Calculated properties

delafossite CoPdO$_{2}$ (space group R$\bar{3}$m); r2SCAN+U; unscreened plasma energy of free electrons: 3.87 eV; least unscreened plasma energy over polarisations: 0.40 eV; lowest plasmon: 8.76 eV; interband onset: 0.73 eV; sunlight absorbed by an opaque piece: 58 %; daylight through a 10 nm film: 49 %; vs observed: plasma energy = 4.09 eV (single crystal, in the basal plane, Drude fit to the optical conductivity)
InF (space group Pnma); r2SCAN+rVV10; unscreened plasma energy of free electrons: 1.85 eV; least unscreened plasma energy over polarisations: 1.08 eV; lowest plasmon: 0.67 eV; width of clear window above plasmon: 0.44 eV; sunlight absorbed by an opaque piece: 71 %; daylight through a 10 nm film: 54 %
Y5MgZn4 (space group P4/mmm); r2SCAN meta-GGA; unscreened plasma energy of free electrons: 3.16 eV; least unscreened plasma energy over polarisations: 2.77 eV; lowest plasmon: 12.49 eV; sunlight absorbed by an opaque piece: 46 %; daylight through a 10 nm film: 26 %; width of hyperbolic range: 0.00 eV
Y$_{3}$IrGa$_{3}$Si$_{2}$ (space group P$\bar{6}$2m); r2SCAN meta-GGA; unscreened plasma energy of free electrons: 2.99 eV; least unscreened plasma energy over polarisations: 2.81 eV; lowest plasmon: 15.22 eV; sunlight absorbed by an opaque piece: 51 %; daylight through a 10 nm film: 22 %; width of hyperbolic range: 0.00 eV
YIrIn4 (space group Pmma); r2SCAN meta-GGA; unscreened plasma energy of free electrons: 2.27 eV; lowest plasmon: 12.69 eV; plasmonic quality −ε1/ε2 at 633 nm: 0.02; sunlight absorbed by an opaque piece: 40 %; daylight through a 10 nm film: 15 %; width of hyperbolic range: 0.00 eV
NdPdSn (space group P$\bar{6}$2m); r2SCAN meta-GGA; unscreened plasma energy of free electrons: 2.51 eV; least unscreened plasma energy over polarisations: 2.14 eV; lowest plasmon: 13.34 eV; interband onset: 0.36 eV; sunlight absorbed by an opaque piece: 47 %; daylight through a 10 nm film: 26 %
Ru$_{2}$TaGe (space group I4/mmm); r2SCAN meta-GGA; unscreened plasma energy of free electrons: 3.21 eV; least unscreened plasma energy over polarisations: 2.37 eV; lowest plasmon: 22.66 eV; sunlight absorbed by an opaque piece: 52 %; daylight through a 10 nm film: 20 %; width of hyperbolic range: 0.00 eV
Sr$_{3}$Nb$_{4}$O$_{12}$ (space group Im$\bar{3}$); r2SCAN meta-GGA; unscreened plasma energy of free electrons: 3.68 eV; lowest plasmon: 1.83 eV; width of clear window above plasmon: 2.37 eV; sunlight absorbed by an opaque piece: 52 %; daylight through a 10 nm film: 98 %; mean interband ε2 from 800 to 2500 nm: 0.87
IrPtZn$_{4}$Si$_{2}$ (space group P$\bar{6}$m2); r2SCAN meta-GGA; unscreened plasma energy of free electrons: 5.12 eV; least unscreened plasma energy over polarisations: 1.68 eV; lowest plasmon: 18.08 eV; sunlight absorbed by an opaque piece: 50 %; daylight through a 10 nm film: 33 %; width of hyperbolic range: 0.32 eV
NiNTe (space group P2$_{1}$/c); r2SCAN+rVV10; unscreened plasma energy of free electrons: 2.60 eV; least unscreened plasma energy over polarisations: 0.36 eV; lowest plasmon: 3.37 eV; width of clear window above plasmon: 0.00 eV; sunlight absorbed by an opaque piece: 62 %; daylight through a 10 nm film: 52 %
Ba$_{3}$Pd$_{8}$Bi (space group R3m); r2SCAN meta-GGA; unscreened plasma energy of free electrons: 2.02 eV; least unscreened plasma energy over polarisations: 1.29 eV; lowest plasmon: 22.99 eV; sunlight absorbed by an opaque piece: 50 %; daylight through a 10 nm film: 27 %; width of hyperbolic range: 0.00 eV
CaCu9Ag2 (space group R-3m); r2SCAN meta-GGA; unscreened plasma energy of free electrons: 5.44 eV; least unscreened plasma energy over polarisations: 5.12 eV; lowest plasmon: 7.48 eV; plasmonic quality −ε1/ε2 at 633 nm: 0.96; sunlight absorbed by an opaque piece: 28 %; daylight through a 10 nm film: 32 %
YScRu4 (space group F-43m); r2SCAN meta-GGA; unscreened plasma energy of free electrons: 4.08 eV; lowest plasmon: 10.27 eV; plasmonic quality −ε1/ε2 at 633 nm: 0.53; sunlight absorbed by an opaque piece: 29 %; daylight through a 10 nm film: 9 %; mean interband ε2 from 800 to 2500 nm: 59
TiGa2Al (space group I-4m2); r2SCAN meta-GGA; unscreened plasma energy of free electrons: 4.70 eV; least unscreened plasma energy over polarisations: 4.33 eV; lowest plasmon: 15.89 eV; sunlight absorbed by an opaque piece: 48 %; daylight through a 10 nm film: 17 %; width of hyperbolic range: 0.00 eV
Sc$_{2}$MgInN (space group P4/mmm); r2SCAN meta-GGA; unscreened plasma energy of free electrons: 1.31 eV; lowest plasmon: 13.32 eV; sunlight absorbed by an opaque piece: 54 %; daylight through a 10 nm film: 26 %; width of hyperbolic range: 0.00 eV; mean interband ε2 from 800 to 2500 nm: 20
Sc$_{3}$S$_{2}$ (space group R$\bar{3}$m); r2SCAN meta-GGA; unscreened plasma energy of free electrons: 2.66 eV; least unscreened plasma energy over polarisations: 2.58 eV; lowest plasmon: 12.42 eV; plasmonic quality −ε1/ε2 at 633 nm: 0.61; sunlight absorbed by an opaque piece: 45 %; daylight through a 10 nm film: 49 %